First-principles data

FeGe (Pm-3m, No. 221) was studied in PET-OMat-S (machine-learned potential), where its V/N equals 12.0 Å^3/atom. In experiments on FeGe (P213), the volume is 12.89 Å³/atom (diffraction).
LiTaOsSi (F-43m) was studied in DFT-r2SCAN, where its V/N equals 13.8 Å^3/atom.
Within DFT-PBEsol, In₃Al₂P₃As₂ (R3m, No. 160) (at 3 GPa) is found to have a V/N of 23.4 Å^3/atom.
Li2LaGaO4 (I-42m) was studied in DFT-PBEsol, where its V/N equals 11.4 Å^3/atom.
Ag₂AlInSeS₃ (P1, No. 1) was studied in DFT-HSE06, where its highest Γ-point phonon frequency of the simulation cell equals 426.2 1/cm and its energy of mixing ΔE_mix (reference states: Ag₂In₂SeS₃ and Ag₂Al₂SeS₃, both in space group C2) equals 0.679 meV per atom.
Sc6WO12 (R-3) was studied in DFT-HSE06, where its theoretical band gap equals 4.68 eV.
In₃Al₅P₆Sb₂ (R3m, No. 160) was studied in DFT-r2SCAN (remark: doubtful), where its average κL at 300 K equals 14.55 W/m-K, its lattice contribution to the thermal conductivity normal to the c axis at 300 K equals 19.21 W/m-K, its c-axis lattice thermal conductivity at 300 K equals 5.209 W/m-K and its mean κ_lat of the monoisotopic crystal at T = 300 K equals 14.61 W/m-K.
Within rigid-ion Morse (force field), Ba₂Sn₃O₈ (C2/m, No. 12) (biaxially strained by +0.75% in the (001) plane) is found to have a strain energy per atom of 0.759 meV per atom and an average in-plane stress (tensile positive) of 0.982 GPa.
Within DFT-HSE06, TaW₃ (Immm, No. 71) (biaxially strained by -2% in the (001) plane) is found to have a N(E) within ~0.2 eV of EF of 0.313 states/eV per atom, a mean Fermi velocity ⟨vF⟩ of 8.621 10⁵ m/s, a strain energy per atom of 21.34 meV per atom and an average in-plane stress (tensile positive) of -10.81 GPa.
Pb₂Zn₂SeSTe₂ (Pm, No. 6) was studied in N12, where its V/N equals 28.4 Å^3/atom.
HgCd₅Se₂Te₄ (P3m1, No. 156) was studied in DFT-PBEsol (remark: without LO-TO splitting), where its highest phonon wavenumber at q = 0 (without LO–TO splitting) equals 184 1/cm.
Within OFR2, ScHfV₂P₂ (I4mm, No. 107) is found to have a N(E) within ~0.2 eV of EF of 0.388 states/eV per atom.
MgHfPtZn (F-43m, No. 216) (at 15 GPa) was studied in PBEsol+SOC, where its frequency of the lowest Γ-point optical mode (negative values denote imaginary frequencies) equals 125.2 1/cm.
Within BEEF-vdW, GaAlWO₆ (P-31c, No. 163) is found to have a C13 of 98.56 GPa, a C33 of 256.6 GPa, a C44 of 70.00 GPa, a Hill-averaged Poisson ratio of 0.291, a vL (polycrystal) of 6.592 km/s and a transverse elastic wave velocity in the polycrystal of 3.581 km/s.
Within mBEEF, Ga3N2As (P3m1) (-2% biaxial strain in the (10-10) plane) is found to have a N(E) within ~0.4 eV of EF of 0.070 states/eV per atom.
Within WC, TiMoSi₃C₅ (P3m1, No. 156) (biaxially strained by -1% in the (0001) plane) is found to have a N(E) within ~0.2 eV of EF of 0.302 states/eV per atom.
Within r2SCAN+D3(BJ)-ATM, Mg₂ZnCdSe₄ (Cm, No. 8) is found to have an electron band mass of 0.17 m₀.
Ru₂IrSi₃ (P4/mmm, No. 123) was studied in DFT-r2SCAN, where its V/N equals 12.7 Å^3/atom.
CrB-type WB was studied in DFT-r2SCAN (remark: without LO-TO splitting), where its highest phonon wavenumber at q = 0 (without LO–TO splitting) equals 674 1/cm.
Within DFT-r2SCAN, RhCu4Al5 (P4/mmm) is found to have a N(E) within ~0.2 eV of EF of 0.293 states/eV per atom.
In4GaN4Sb (R3m) was studied in DFT-r2SCAN, where its V/N equals 18.0 Å^3/atom.
Within DFT-r2SCAN, HfNbMo₂C₄ (Pmm2, No. 25) is found to have a V/N of 11.0 Å^3/atom.
Pt₆MgAl (Fm-3m, No. 225) was studied in WC, where its N(E) within ~0.2 eV of EF equals 0.726 states/eV per atom.
Within DFT-HSE06, SrCaMgPAs (Cmc21) (at 1.5 GPa) is found to have a theoretical lowest direct band-gap energy E_dir of 1.951 eV.